When monoclinic Ti3Pd4NiSi8 (space group Pm) is calculated with RPBE (remark: doubtful: it includes the strain energy of another functional's geometry), the formation energy is -0.42 eV/atom.
We ran r2SCAN on orthorhombic AlGaO3 (space group Pnma) and found that its formation energy is -2.54 eV/atom.
We ran PBE on monoclinic Al6S7 (space group P2_1/m) and found that its formation energy is -0.81 eV/atom.
When trigonal In3NPAs (space group P3m1) is calculated with LDA (remark: doubtful: it includes the strain energy of another functional's geometry), the formation energy is -0.01 eV/atom.
We ran AM05 on rhombohedral ordered CdSn0.5Ge0.5O3 (space group R3) and found that its formation energy is -1.36 eV/atom.
We ran rev-vdW-DF2 on monoclinic ordered Sn0.3Ge0.7 (space group Cm) (remark: doubtful: it includes the strain energy of another functional's geometry) and found that its formation energy is 0.05 eV/atom.
When tetragonal SrFe2HfO6 (space group P4/mmm) is calculated with PBE, the formation energy is -1.92 eV/atom.
We ran WC on PTaO4 (space group Cmcm) (remark: doubtful: it includes the strain energy of another functional's geometry) and found that its formation energy is -2.18 eV/atom.
We ran PBEsol on monoclinic B6P3AsSb2 (space group Pm) and found that its formation energy is 0.01 eV/atom.
We ran PET-OMAD-S (machine-learned potential) on LiTiPd2 (space group Fm-3m) and found that its formation energy is -0.54 eV/atom.
When tetragonal Ti2Ru4IrAl3 (space group P4mm) is calculated with PBEsol, the formation energy is -0.77 eV/atom.
When Heusler FeCo2Ge (space group Fm-3m) is calculated with SevenNet-l3i5 (machine-learned potential), the formation energy is -0.23 eV/atom. In the lab, FeCo2Ge (Fm-3m) shows a formation enthalpy of -46 kJ/mol, or -0.12 eV per atom (give or take 0.022, at 298 K, by direct synthesis calorimetry).
When tetragonal Ti2PtCu (space group P4mm) is calculated with PBEsol, the formation energy is -0.50 eV/atom.
When monoclinic Ta2W3VC6 (space group Cm) is calculated with WC (remark: doubtful: it includes the strain energy of another functional's geometry), the formation energy is -0.25 eV/atom.
When trigonal GaAlNP (space group P3m1) is calculated with PET-OMAD-S (machine-learned potential), the formation energy is -0.47 eV/atom.
We ran LDA on cubic NbAs (space group Fm-3m) and found that its formation energy is -0.31 eV/atom.